1. Ba2TiSnO6 (space group P4/mmm), (001) biaxial strain, ε = -1%: GGA-PBEsol calculated band gap 1.84 eV
2. LaLuAl2O6 (space group Imm2), (100) biaxial strain, ε = -1.5%: GGA-PBEsol calculated band gap 4.31 eV
3. SnGeSe2 (space group Pmc2_1), (001) biaxial strain, ε = -0.75%: HSE06@PBE calculated band gap 0.95 eV
4. TaNbAs2 (space group Imm2), +2.4% biaxial strain in the (100) plane: PBE0 calculated band gap 0.00 eV
5. NaInO2 (space group R-3m): HSE06@PBE calculated band gap 3.29 eV; vs experimental value: optical gap 3.85 eV (from a Tauc plot, at an unstated temperature, by diffuse reflectance, on a powder)
6. half-Heusler YPdBi (space group F-43m), +1% uniaxial strain along [110]: GGA-PBE calculated band gap 0.00 eV; vs experimental value: unstrained YPdBi (F-43m): band gap 0.1 eV (4.6 K, scanning tunnelling spectroscopy)
7. HfZrO4 (space group Pc), -0.5% biaxial strain in the (010) plane: GGA-PBEsol calculated band gap 3.76 eV
8. CsPbBr2I (space group P4/mmm), (100)-plane biaxial strain: +1.6%, cell clamped out of plane: DFT-LDA calculated band gap 1.30 eV
9. IrSn4 (space group Ccce), (001) biaxial strain, ε = -1.5%: r²SCAN+SOC calculated band gap 0.00 eV; vs experimental value: unstrained IrSn4 (I41/acd): band gap 0 eV (a metal, no gap)
10. Hf2Zr3O10 (space group R-3m), at 8 GPa: GGA-PBE calculated band gap 3.49 eV
11. TiSi3O8 (space group C2): HSE03 calculated band gap 5.88 eV
12. WMoSe4 (space group P-6m2), (0001) biaxial strain, ε = +0.8%: GW (G0W0@LDA) calculated band gap 1.23 eV; vs experimental value: Mo0.5W0.5Se2 (monolayer, P63/mmc): optical gap 1.65 eV (monolayer, 12 K, photoluminescence)
13. Pb2TiSnO6 (space group P4mm): RPBE calculated band gap 1.70 eV
14. Ir5Sn7 (space group I4mm), uniaxial [001] strain of +3%: PW91 calculated band gap 0.00 eV
15. Ta2NbWCo12 (space group I4/mmm), (001) biaxial strain, ε = +0.8%: GGA-PBE calculated band gap 0.00 eV
16. CuNb (space group Cmcm): GGA-PBEsol calculated band gap 0.00 eV